H on diamond (111) at −1.5% strain by PBEsol -> ΔE of the grafting reaction 0.000 eV per site
hexagonal ThAu2 (P6/mmm) by r2SCAN+rVV10 -> V/N 22.3 Å³ per atom [experiment: volume = 22.25 Å³/atom (diffraction)]
H in Pd (10 ppm vacancies, 125°C) by PBE with harmonic solubility and trapping -> log₁₀[KS,app/(mol m⁻³ Pa^−½)] 2.05
H|Si3|Br at −2% strain with 5×10¹² electrons per cm² by VASP (PBE, rigid bands) -> Stark-effect gap shift ΔEg -57 meV
(0001)-oriented 2H-tin(IV) sulfide surface by r2SCAN+rVV10 -> depth of the conduction band minimum below the vacuum level in semilocal DFT 5.22 eV, semilocal ionisation potential IP = E_vac − EV 6.81 eV [experiment: SnS2 (P-3m1): electron affinity = 4.16 eV (single crystal, 300 K, slight surface contamination, possible band bending, XPS and IPES), ionisation energy = 6.54 eV]
ZrOI2 (R3m) by r2SCAN+rVV10 -> density 6.19 g/cm^3, E_compound − E_competing phases 174 meV per atom, E_coh per atom 4.85 eV per atom
(01-12)-oriented rhombohedral zinc hexafluorostannate surface (R-3), another termination by rev-vdW-DF2 (remark: may be polar) -> surface energy per unit area 1.49 J/m2
SrSn3S4 (R3) by r2SCAN+rVV10 -> calculated Eg (direct) 1.50 eV
(20-21)-oriented hexagonal ScMgGa surface (P-62m) by PBE -> surface energy per unit area 1.16 J/m2
WSe2 doped to 10^20.5 cm⁻³ with niobium, grown at 1100 °C in 10^−1.5 bar of hydrogen with the anion chemical potential a fraction 0.62 of the way from the anion-poor to the anion-rich limit, and subsequently annealed at 475 °C by VASP (PBEsol) -> common logarithm of the number of holes per cubic centimeter 20.50, acceptor ionisation energy 0.0789 eV, solid solubility as log10(atoms/cm³) 21.23, chemical potential excess over saturation -0.505 eV
tetragonal CsCu4TeSe2 (P4/nmm) by r2SCAN -> formation energy from the elements -0.41 eV per atom
HfOs (B2) at osmium richness 1 by VASP (PBEsol) -> avg. surface energy 2.80 J/m2, scatter in the work function φ 618 meV, average surface stress 3.08 N/m
1% tensile-strained H/Si2Ge2/Cl film with a sheet hole concentration of 1.25×10¹³ cm⁻² by VASP (PBE, rigid bands) -> Stark-effect gap shift ΔEg -144 meV
rhombohedral W4MoC5 (R-3m) by r2SCAN -> density 14.25 g/cm^3, E_compound − E_competing phases 84 meV per atom, E_coh per atom 7.65 eV per atom, DOS(EF) 0.26 per eV per atom
tetragonal BaSrSnO4 (I4mm) by r2SCAN+rVV10 -> formation energy from the elements -2.69 eV per atom
tetragonal Dy5Pd2Bi (I4/mcm), compare: mixture by RPBE against the same mixture -> E_RPBE(compound) − E_RPBE(competing-phase mixture) 0.0 meV per atom
hexagonal KSb4O6I (P6/mmm) by r2SCAN+rVV10 -> V/N 22.2 Å³ per atom
NaBaScSi2O7 (P21/m) by r2SCAN+U ΔSCF, scaled to measurement -> position of the lowest-energy 4f-5d absorption band of Eu(II) 3.36 eV, energy of the radiative 5d → 4f transition of divalent europium 2.48 eV
hexagonal SrPdAs (P6_3/mmc) by r2SCAN+rVV10 -> formation energy from the elements -1.07 eV per atom
tetragonal Li2BaPt2 (I4/mmm) by r2SCAN -> calculated energy band gap 0.00 eV
monoclinic Ba2PtAg (P2_1/m) by r2SCAN -> V/N 32.4 Å³ per atom
orthorhombic LaYAl2O6 (Pmc2_1) by r2SCAN -> net magnetization 0.00 μB/atom
hexagonal AuVS2 (P-6m2) by PBE -> V/N 17.0 Å³ per atom [experiment: AuVS2 (P63/mmc): volume = 16.49 Å³/atom (diffraction)]
Ti/BeTe(3 ML)/Ge(110) by PBEsol -> work of separation per unit area 0.946 J/m2
Pt9Au (C2/m) by r2SCAN+rVV10 -> V/N 15.3 Å³ per atom
monoclinic Ba2Cu2O3 (C2/m) by r2SCAN -> ε_inf 4.21, min. optical phonon freq. (Γ point) 54 cm^-1, highest zone-centre phonon wavenumber with the longitudinal-optical (LO) correction 802 cm^-1
hexagonal BaIn2As2 (P6_3/mmc) by r2SCAN+rVV10 -> formation energy from the elements -0.80 eV per atom
YPdAl2 (Cmcm) by r2SCAN -> net magnetization 0.00 μB/atom
20 µm 4H-Al3GaN4 drift layer doped at 2×10¹⁵ cm⁻³ by VASP (mBJ) -> breakdown voltage 11500 V, critical field Ec 6.18 MV/cm, log10 of the tunneling current at the breakdown voltage -7.09 A/cm², field at which the electron impact ionization coefficient reaches 10⁴ cm⁻¹ 6.96 MV/cm, electron drift velocity at the onset of breakdown 0.592 10⁷ cm/s
WZ-BP layer (thickness d = 20 µm, doping N = 2 × 10¹⁵ cm⁻³) by PBE bands corrected to HSE06 with PBE electron-phonon scattering, in energy-diffusion and device equations -> breakdown voltage 933 V, critical field Ec 0.867 MV/cm
orthorhombic La2GdGaO6 (Cmc2_1) by r2SCAN -> V/N 15.2 Å³ per atom
Cs2NaHoCl6 (Fm-3m) by r2SCAN+rVV10 (remark: 4f moments left out) -> net magnetization 0.00 μB/atom